{"compound": "orthorhombic BaTiO3", "space_group": "Cmc2_1, orthorhombic", "method": "DFT-r2SCAN", "remark": "without LO-TO splitting", "highest Γ-point phonon frequency [cm^-1]": 790, "experiment": "BaTiO3 (tetragonal perovskite, P4mm): highest zone-centre phonon 520 cm⁻¹ (powder, 300 K, Raman spectroscopy)"}
{"compound": "orthorhombic VO2F", "space_group": "Cmm2, orthorhombic", "method": "r2SCAN+U", "remark": "without LO-TO splitting", "highest Γ-point phonon frequency [cm^-1]": 1065}